## triclinic Hg7InS6Cl5 (space group P-1), after r2SCAN+rVV10 structural relaxation
r2SCANh results
calculated smallest valence-to-conduction band separation at the same k-point: 2.51 eV

## zincblende copper(I) chloride
r2SCAN0 results
calculated smallest valence-to-conduction band separation at the same k-point: 3.35 eV
observed: band gap 3.4 eV (4 K)

## antifluorite potassium selenide
HSE06+D3 results
calculated smallest valence-to-conduction band separation at the same k-point: 3.36 eV

## wurtzite BeO (space group P63mc), on the r2SCAN structure
r2SCANh results
calculated smallest valence-to-conduction band separation at the same k-point: 9.48 eV
observed: band gap 10.6 eV

## monoclinic zinc diarsenide
HSE06 results
calculated smallest valence-to-conduction band separation at the same k-point: 0.90 eV
observed: band gap 0.9 eV (298 K)

## brucite magnesium hydroxide (space group P-3m1)
PBE results
calculated smallest valence-to-conduction band separation at the same k-point: 4.14 eV

## orthorhombic PrLuSe3 (space group Cmcm), after r2SCAN+rVV10 structural relaxation
r2SCAN0 results
remark: 4f levels left out
calculated smallest valence-to-conduction band separation at the same k-point: 2.48 eV

## NaAsSe2 (space group Pbca), on the r2SCAN+rVV10 structure
HSE06 with spin-orbit coupling results
calculated smallest valence-to-conduction band separation at the same k-point: 1.62 eV
observed: NaAsSe2 (Pc): band gap 1.75 eV (powder, optical absorption edge)